{"formula": "AuCuK2I6", "sg": "I4/mmm, no. 139", "xc": "r2SCAN meta-GGA", "formation energy [eV per atom]": -0.9}
{"formula": "ReO3-type WO3", "xc": "PET-OMat-S (machine-learned potential)", "volume [Å³ per atom]": 14, "lab value": "WO3 (P21/c): volume = 13.24 Å³/atom (diffraction)"}
{"formula": "IrTiY2Si2", "sg": "P-4m2, no. 115", "xc": "DFT (PBEsol)", "density of states within about 0.2 eV of the Fermi level [states/eV per atom]": 0.901, "spin polarisation near the Fermi level [%]": -3.03, "largest spin moment on one atom [μB]": 0.181}
{"formula": "Ti2Sn2S5Se3", "sg": "P3m1", "case": "at 2 GPa", "xc": "rev-vdW-DF2", "volume [Å³ per atom]": 21}
{"formula": "PtVSe3Te", "sg": "Cm, no. 8", "xc": "MS-PBEl", "magnetic moment [μB per atom]": 0.2}
{"formula": "Sn2ZrPbO6", "sg": "P4mm", "case": "at 5 GPa", "xc": "mTASK", "electron effective mass [electron masses]": 0.34}
{"formula": "Sn2Ag6Ca", "sg": "P4/mmm, no. 123", "xc": "SCAN+rVV10", "density of states within about 0.2 eV of the Fermi level [states/eV per atom]": 0.277}
{"formula": "TlSc3", "sg": "Pm-3m, no. 221", "xc": "DFT (PBEsol)", "formation energy [eV per atom]": -0.2}
{"formula": "Mg2In2Se3Te2", "sg": "P-3m1", "case": "on the lattice of Mg2In2S3Te2", "xc": "rev-vdW-DF2", "hole mass (harmonic mean over directions) [m_e]": 0.237}
{"formula": "CaGe2P2", "sg": "R-3m, no. 166", "case": "(0001) in-plane biaxial strain of +1.6%, no out-of-plane cell relaxation", "xc": "r2SCAN meta-GGA", "density of states within about 0.2 eV of the Fermi level [states/eV per atom]": 0.058, "energy relative to the unstrained cell [meV/atom]": 5.259, "mean in-plane stress, positive in tension [GPa]": 2.633}
{"formula": "Ba3SiI2", "sg": "Immm, no. 71", "xc": "PET-MAD-S 1.6 (machine-learned potential)", "shear modulus (Hill average) [GPa]": 11.56, "Young's modulus (Hill average) [GPa]": 29.09, "Poisson's ratio (Hill average)": 0.258, "longitudinal speed of sound in a polycrystal [km/s]": 2.844, "transverse speed of sound in a polycrystal [km/s]": 1.625, "elastic Debye temperature [K]": 152.5}
{"formula": "AgWHf", "sg": "P4/nmm, no. 129", "xc": "DFT (PBEsol)", "formation energy [eV per atom]": -0.1}